Calculated properties

formula & symmetry & system & measured & theory & result \\
\hline
trigonal Sc$_{2}$GaAlN$_{4}$ & P3m1 & -3% (0001) biaxial strain & - & B3LYP & theoretical lowest direct band-gap energy E$_{dir}$ 4.701 eV \\
monoclinic LiPSe$_{2}$ & Cm & cell parameters taken from LiAsSe$_{2}$ & - & LDA & average nearest-neighbor distance 2.364 Å; ⟨d⟩ from the P site to its 4 NNs 2.507 Å \\
ZrNbSi2 & Pmmm & - & - & PBEsol & cell volume per atom 16.4 Å³ per atom \\
ScAlN2 & Pna21 & - & - & MACE-MPA-0+D3(BJ) (machine-learned potential) & cell volume per atom 12.0 Å³ per atom \\
galena (PbS) & Fm-3m & - & Poisson's ratio = 0.276 (isotropic average of measured elastic constants), longitudinal speed of sound = 3450 m/s (300 K, ultrasonic pulse-echo), transverse speed of sound = 1910 m/s (NaCl type), Debye temperature = 229 K (rock salt, 300 K) & PBEsol & Hill-averaged Poisson ratio 0.268; polycrystalline P-wave velocity 3.659 km/s; speed of sound (shear waves, polycrystal) 2.061 km/s; Debye temperature from elastic constants 231.5 K \\
tetragonal BaSrNb$_{2}$O$_{6}$ & P4/mmm & - & - & PBE & bulk modulus K 172 GPa \\
LaCuZr2O6 & P4/mmm & - & - & PBEsol & cell volume per atom 13.6 Å³ per atom \\
cubic titanium & Im$\bar{3}$m & at p = 3 GPa & - & PBEsol & DOS within ~0.2 eV of E$_{F}$ 2.087 states/eV per atom; mean Fermi speed 3.185 10⁵ m/s \\
KTaO3 & R-3 & - & KTaO3 (perovskite, Pm-3m): band gap = 3.5 eV & revTPSS & theoretical band gap 4.63 eV \\
B1 magnesium oxide & - & +3% (001) biaxial strain & unstrained MgO (Fm-3m): band gap = 7.8 eV & HSE06@PBE & theoretical band gap 6.02 eV \\
rhombohedral BiSe$_{3}$ & R3m & - & - & PBEsol & DOS within ~0.2 eV of E$_{F}$ 0.693 states/eV per atom; mean Fermi speed 6.262 10⁵ m/s \\
rhombohedral germanium selenide & - & - & - & optB88-vdW & wavenumber of the lowest-lying optical phonon at the Brillouin zone centre (negative if imaginary) 77.16 cm-1 \\
tetragonal BAl$_{3}$As$_{4}$ & P$\bar{4}$m2 & - & - & PET-OMAD-S (machine-learned potential) & wavenumber of the lowest-lying optical phonon at the Brillouin zone centre (negative if imaginary) 71.81 cm-1 \\
rhombohedral CdZnAsBr & R3m & - & - & PBEsol+D3(BJ) & wavenumber of the lowest-lying optical phonon at the Brillouin zone centre (negative if imaginary) 23.85 cm-1 \\
rhombohedral MgZrBi$_{2}$ & R$\bar{3}$m & uniaxial [0001] strain of +1% & - & r2SCAN & theoretical band gap 0.00 eV \\
trigonal Mg$_{2}$ZnO$_{3}$ & P$\bar{3}$m1 & uniaxial [0001] strain of -1% & - & PBEsol & wavenumber of the lowest-lying optical phonon at the Brillouin zone centre (negative if imaginary) 145.6 cm-1 \\